DFT results

HSE06 predicts that α-AgGaO$_{2}$ [R$\bar{3}$m, #166] (+2.25% biaxial strain in the (0001) plane) (remark: doubtful) has a hole effective mass (harmonic mean over directions) of 1.073 m0.
r2SCAN predicts that rhombohedral Li$_{2}$PbF$_{6}$ [R3, #146] (remark: doubtful) has a hole effective mass (harmonic mean over directions) of 5.198 m0.
TASK predicts that tetragonal ZrTiO$_{4}$ [P$\bar{4}$2$_{1}$m, #113] has a hole effective mass (harmonic mean over directions) of 2.277 m0.
WC predicts that β-Bi$_{2}$O$_{3}$ (+1% biaxial strain in the (001) plane) has a hole effective mass (harmonic mean over directions) of 1.878 m0.
SCAN predicts that tetragonal ZrPtO$_{4}$ [I4$_{1}$md, #109] has a hole effective mass (harmonic mean over directions) of 1.556 m0.
mBEEF gives orthorhombic Li$_{2}$TaNbO$_{6}$ [Imm2, #44] a hole effective mass (harmonic mean over directions) of 1.707 m0.
r2SCAN predicts that monoclinic Si$_{2}$H$_{12}$B$_{2}$N$_{2}$ [P2$_{1}$/c, #14] has a hole effective mass (harmonic mean over directions) of 2.559 m0.
r²SCAN+D3(BJ) gives monoclinic H$_{3}$PO$_{4}$ [Cm, #8] (at 4 GPa) (remark: doubtful) a hole effective mass (harmonic mean over directions) of 2.467 m0.
LDA gives monoclinic AsCl$_{5}$ [P2$_{1}$/c, #14] a hole effective mass (harmonic mean over directions) of 3.743 m0.
PBEsol gives cubic Cs$_{2}$AgBiBr$_{6}$ [Fm$\bar{3}$m, #225] (+2.4% biaxial strain in the (001) plane) a hole effective mass (harmonic mean over directions) of 0.325 m0, a strain-induced change in total energy of 5.269 meV atom⁻¹ and a mean in-plane stress σ$_{∥}$ (positive = tensile) of 0.955 GPa.
r²SCAN+D3(BJ) gives orthorhombic SnO [Pmn2$_{1}$, #31] a hole effective mass (harmonic mean over directions) of 0.723 m0.
AK13 gives monoclinic MgAgCl$_{3}$ [P2$_{1}$/m, #11] (remark: doubtful) a hole effective mass (harmonic mean over directions) of 3.601 m0.
r2SCAN gives orthorhombic MgSiN2 [Pna21] (at 2 GPa) a hole effective mass (harmonic mean over directions) of 1.408 m0 and a median optical transition energy of 9.965 eV.
r²SCAN+D3(BJ) gives triclinic C$_{6}$H$_{2}$B$_{2}$Cl$_{2}$O$_{4}$ [P$\bar{1}$, #2] (at 2 GPa) (remark: doubtful) a hole effective mass (harmonic mean over directions) of 1.474 m0.
r2SCAN gives monoclinic BaTi$_{2}$O$_{5}$ [C2/m, #12] (at 12 GPa) a hole effective mass (harmonic mean over directions) of 2.536 m0.
LDA predicts that 3R-MoS$_{2}$ [R3m, #160] (+3% shear strain between [1-100] and [0001]) has a hole effective mass (harmonic mean over directions) of 0.653 m0, a strain-induced change in total energy of 1.388 meV atom⁻¹ and a shear stress τ of 0.921 GPa. When unstrained MoS2 (2H, P63/mmc) is measured, the hole mass is 0.8 m_e (in the basal plane, 20 K, ARPES).
LDA predicts that zincblende GaN (+0.8% uniaxial strain along [110]) has a hole effective mass (harmonic mean over directions) of 0.367 m0, a strain-induced change in total energy of 0.555 meV atom⁻¹ and a uniaxial stress (+ tensile, − compressive) of 2.218 GPa. Measurements on unstrained GaN (wurtzite, P63mc) find a hole mass of 0.8 m_e (approximate).
mTASK gives tetragonal GaAl$_{4}$P$_{5}$ [I$\bar{4}$m2, #119] (on the lattice of GaAl4As5) a hole effective mass (harmonic mean over directions) of 0.362 m0.
r²SCAN+D3(BJ) gives monoclinic Al$_{5}$Sb$_{3}$As$_{2}$ [C2, #5] a hole effective mass (harmonic mean over directions) of 0.275 m0.
r2SCAN gives cubic K$_{2}$LiGaF$_{6}$ [Fm$\bar{3}$m, #225] (at 7.5 GPa) (remark: doubtful) a hole effective mass (harmonic mean over directions) of 2.335 m0.
OFR2 predicts that orthorhombic CH$_{4}$N$_{2}$Se [Pnma, #62] (remark: doubtful) has a hole effective mass (harmonic mean over directions) of 1.422 m0.
r²SCAN+D3(BJ) predicts that trigonal Nb$_{3}$TeI$_{7}$ [P3m1, #156] (-1.6% uniaxial strain along [11-20]) (remark: doubtful) has a hole effective mass (harmonic mean over directions) of 1.924 m0.
PBEsol+U+D3(BJ) gives orthorhombic KCu$_{2}$AsO$_{4}$ [I222, #23] a hole effective mass (harmonic mean over directions) of 1.136 m0.
PBEsol predicts that CoRh3Sb4S4 [R3] has a hole effective mass (harmonic mean over directions) of 0.414 m0.
PBEsol predicts that HfPdPb [F-43m] (remark: doubtful: the gap is so narrow that the bands may be inverted) has a hole effective mass (harmonic mean over directions) of 0.420 m0.
AK13 predicts that monoclinic C$_{6}$H$_{6}$N$_{2}$OS$_{2}$ [P2$_{1}$, #4] (remark: doubtful) has a hole effective mass (harmonic mean over directions) of 8.354 m0.
r2SCAN gives monoclinic CsInSe$_{2}$ [C2/c, #15] a hole effective mass (harmonic mean over directions) of 1.333 m0, a modulus of rigidity (Hill average) of 5.45 GPa, a Hill-averaged Young's modulus of 14.19 GPa, a ν (Hill average) of 0.302 and a v$_{L}$ (polycrystal) of 2.096 km s⁻¹.
LMBJ predicts that trigonal Zn$_{2}$BeCd$_{3}$Se$_{6}$ [P3m1, #156] has a hole effective mass (harmonic mean over directions) of 0.545 m0.
r2SCAN predicts that monoclinic MgPb$_{3}$S$_{4}$ [C2/m, #12] has a hole effective mass (harmonic mean over directions) of 0.247 m0.
PBEsol predicts that tetragonal CuGaCl$_{4}$ [I$\bar{4}$, #82] (remark: doubtful) has a hole effective mass (harmonic mean over directions) of 4.746 m0 and a ν (Hill average) of 0.195.
r2SCAN predicts that K3NaNb4O12 [Im-3m] (-2.4% biaxial strain in the (111) plane) (remark: doubtful) has a hole effective mass (harmonic mean over directions) of 1.476 m0.
r2SCAN gives rhombohedral Cd$_{5}$Zn$_{2}$Se$_{7}$ [R3m, #160] a hole effective mass (harmonic mean over directions) of 0.278 m0.